First-principles data

Te1 Zn1 (P6₃mc), +1% equibiaxial strain in (0001)
functional: HSE06@PBE
calculated band gap: 2.08 eV
experiment: unstrained Te1 Zn1 (sphalerite, F-43m): band gap = 2.2 eV

Te1 W2 (P-3m1)
functional: DFT (LDA)
density: 15.55 g/cm³
mean distance to the nearest neighbour: 2.719 Å
lattice constant a: 3.113 Å
lattice constant c: 18.91 Å
mean distance from the W site to its first shell of neighbours: 2.714 Å

Au1 Cu1 Ni4 Sn2 (R-3m)
functional: PET-OMat-S (machine-learned potential)
volume: 14.1 Å³ per atom

Ag3 Cu2 Ga1 Ni2 (Pmmm)
functional: SCAN
density of states at the Fermi level: 0.282 states/eV per atom

In1 N2 Sc1 (Pmn2₁), uniaxial strain ε = +1.6% along [001]
functional: DFT (r2SCAN)
mean electron effective mass: 0.34 electron masses

zinc-blende ZnS
functional: PET-OMat-S+D3(BJ) (machine-learned potential)
longitudinal speed of sound in a polycrystal: 5.385 km/s
transverse speed of sound in a polycrystal: 2.822 km/s
elastic Debye temperature: 349.3 K
experiment: longitudinal speed of sound = 5.51 km/s (β), transverse speed of sound = 2.78 km/s (from the shear modulus and density), Debye temperature = 339 K (zincblende, calorimetric, low-temperature limit)

Hf1 O6 Sr2 Zr1 (P4/mmm), pressure: 20 GPa
functional: HSE06@PBE
calculated smallest direct gap: 5.647 eV

Pt3Sb (I4/mmm)
functional: PET-OMAD-S (machine-learned potential)
volume: 16.5 Å³ per atom